Formula, Space group, System, experiment, Functional, Remark, Highest-frequency Γ mode without LO–TO splitting [cm⁻¹]
trigonal Te, P3121, -, "highest zone-centre phonon 142 cm⁻¹ (crystalline tellurium, Raman scattering)", PBEsol, without LO-TO splitting, 126
W2MoN3, P-6m2, -2% biaxial strain in the (0001) plane, -, PBEsol, without LO-TO splitting, 530
orthorhombic KBiZr2O6, No. 38, -, -, SevenNet-l3i5 (machine-learned potential), without LO-TO splitting, 722
tetragonal CsKSn2Cl6, No. 123, -, -, SevenNet-l3i5 (machine-learned potential), without LO-TO splitting, 215
trigonal CdHg5Te6, No. 157, -, -, PBEsol, without LO-TO splitting, 148
orthorhombic KYTi2O6, No. 38, -, -, MACE-MPA-0+D3(BJ) (machine-learned potential), without LO-TO splitting, 801
rhombohedral TaWMoN3, No. 146, -, -, PET-MAD-S 1.6 (machine-learned potential), without LO-TO splitting, 504
cubic MnNiGeSn, No. 216, -, -, PET-OMat-S (machine-learned potential), without LO-TO splitting, 155
trigonal TiO2, No. 154, +1.6% biaxial strain in the (0001) plane, "unstrained TiO2 (rutile, P42/mnm): highest zone-centre phonon 826 cm⁻¹ (B2g, highest Raman-active mode)", GFN1-xTB (tight binding), without LO-TO splitting, 825
cubic Fe3Au, No. 221, -, -, PBEsol, without LO-TO splitting, 270
As4AlGaN3P3, P3m1, -, -, PET-OMat-S (machine-learned potential), doubtful: it relaxed to a cell whose proportions differ from the given one's by over 8%; without LO-TO splitting, 674
rhombohedral Bi, R-3m, -0.5% biaxial strain in the (0001) plane, "unstrained Bi (rhombohedral, R-3m): highest zone-centre phonon 100 cm⁻¹ (inelastic neutron scattering)", r2SCAN, without LO-TO splitting, 116
Sb2SeTe2, -, "two-dimensional crystal, +4.8% biaxial strain in its plane", -, WC, without LO-TO splitting, 169
hexagonal In2GaAlO6, No. 187, -2% biaxial strain in the (11-20) plane, -, PBEsol, without LO-TO splitting, 760
monoclinic RbFePBr, No. 9, -, -, PBE, doubtful; without LO-TO splitting, 464
monoclinic ordered Ge0.375Si0.625, No. 8, +1.5% uniaxial strain along [100], -, GFN1-xTB (tight binding), without LO-TO splitting, 438